{"compound": "Fe₅Sn", "space_group": "Cmmm", "method": "r2SCAN+rVV10", "remark": "doubtful: it includes the strain energy of another functional's geometry", "formation energy [eV/atom]": 0.08}
{"compound": "V₂Pd", "space_group": "Fmmm", "method": "vdW-DF2", "density of states within about 0.2 eV of the Fermi level [states/eV per atom]": 1.002, "mean Fermi velocity [10⁵ m/s]": 3.194, "Drude plasma energy (mean over directions) [eV]": 5.148, "resistivity times mean free path, ρλ (mean over directions) [10⁻¹⁶ Ω m²]": 7.488}
{"compound": "RbKPdBr4", "space_group": "Pmmm", "system": "at 6 GPa", "method": "HSE06", "remark": "without LO-TO splitting", "highest zone-center phonon frequency [cm-1]": 271}
{"compound": "YPd₂Ge₂", "space_group": "I4/mmm", "method": "HSE06", "volume [Å³/atom]": 18.2}
{"compound": "RbSrMgIn", "space_group": "F-43m", "system": "at the lattice parameters of BaSrMgIn", "method": "r2SCAN+rVV10", "calculated band gap [eV]": 0.00}
{"compound": "HgBe₃S₂Se₂", "space_group": "Pmm2", "system": "+1.6% biaxial strain parallel to (001), zero out-of-plane strain", "method": "SCAN+rVV10", "calculated band gap [eV]": 1.79}
{"compound": "MgRh₂In", "space_group": "Fm-3m", "method": "PBEsol+DMFT", "largest lasting moment of a d shell in the paramagnet [μB]": 0.056, "largest instantaneous moment of a d shell [μB]": 1.087, "mass enhancement of the quasiparticles": 1.137}
{"compound": "B2 cobalt aluminide", "system": "+3% [001]/[110] shear strain", "method": "HSE06", "density of states within about 0.2 eV of the Fermi level [states/eV per atom]": 0.199, "mean Fermi velocity [10⁵ m/s]": 3.584, "energy relative to the unstrained cell [meV/atom]": 5.331, "shear stress [GPa]": 5.141}
{"compound": "strontium metavanadate", "space_group": "C2/m", "method": "r2SCAN", "lattice constant a [Å]": 9.293, "lattice constant b [Å]": 3.635, "lattice constant c [Å]": 7.396, "density [g/cm³]": 4.024, "mean distance to the nearest neighbour [Å]": 1.802, "β of the conventional cell [°]": 109.4}
{"compound": "ordered Ga₀.₅Al₀.₅N", "space_group": "P4/mmm", "system": "[100] axis strained uniaxially by -1.5%", "method": "N12", "volume [Å³/atom]": 8.6}
{"compound": "Bi2OSe2", "space_group": "Cmc21", "method": "PET-OMat-S (machine-learned potential)", "remark": "without LO-TO splitting", "highest zone-center phonon frequency [cm-1]": 451}
{"compound": "tetragonal PTO", "space_group": "P4mm", "system": "+1.5% [001]/[100] shear strain", "method": "rMS-RPBEl", "energy relative to the unstrained cell [meV/atom]": 0.340, "shear stress [GPa]": 0.527}
{"compound": "SrMg3La2", "space_group": "P4/mmm", "method": "optPBE-vdW", "resistivity times mean free path, ρλ (along c) [10⁻¹⁶ Ω m²]": 24.59}
{"compound": "Cs₂LaBiSe₄", "space_group": "P2/m", "method": "SG4", "hole mass (harmonic mean over directions) [m_e]": 0.547}
{"compound": "ordered ZrNbAl₀.₂₅Ga₀.₇₅", "space_group": "Amm2", "method": "r2SCAN", "density of states within about 0.4 eV of the Fermi level [states/eV per atom]": 0.752, "highest zone-centre vibration of the computed cell [cm⁻¹]": 336.8}
{"compound": "WIr2In", "space_group": "P4/mmm", "method": "PBEsol", "density of states within about 0.2 eV of the Fermi level [states/eV per atom]": 0.437, "mean Fermi velocity [10⁵ m/s]": 6.987, "shear modulus (Hill average) [GPa]": 116.7, "Young's modulus (Hill average) [GPa]": 303.7, "elastic constant C11 [GPa]": 495.1, "elastic constant C12 [GPa]": 119.4}
{"compound": "CsLiGeF₆", "space_group": "P312", "system": "at the lattice parameters of RbLiGeF₆", "method": "B3LYP+SOC", "calculated smallest direct gap [eV]": 8.602}
{"compound": "Na₂HgSiSe₄", "space_group": "I-42m", "method": "BLYP", "formation energy [eV/atom]": -0.76}
{"compound": "HfRuRhGa", "space_group": "F-43m", "method": "HISS", "lowest optical phonon at the zone centre (negative if imaginary) [cm⁻¹]": 183.4}
{"compound": "MgScGaO₄", "space_group": "Imma", "method": "G0W0+BSE", "refractive index at 589 nm with excitons": 1.911}
{"compound": "CaZnP", "space_group": "C2/m", "system": "[010] axis strained uniaxially by +1%", "method": "HSE06", "lowest optical phonon at the zone centre (negative if imaginary) [cm⁻¹]": 123.0}
{"compound": "MgBeZn₄Se₂Te₄", "space_group": "Cm", "method": "HSE06", "mean electron effective mass [m_e]": 0.16}
{"compound": "NaLi₂BiI₆", "space_group": "R3", "system": "+3% biaxial strain parallel to (0001)", "method": "PBEsol", "remark": "without LO-TO splitting", "highest zone-center phonon frequency [cm-1]": 205}
{"compound": "chalcopyrite copper aluminum telluride", "system": "at a pressure of 0.5 GPa", "method": "rVV10", "calculated band gap [eV]": 0.86, "experiment": "CuAlTe2 (I-42d) at ambient pressure: band gap = 2.06 eV"}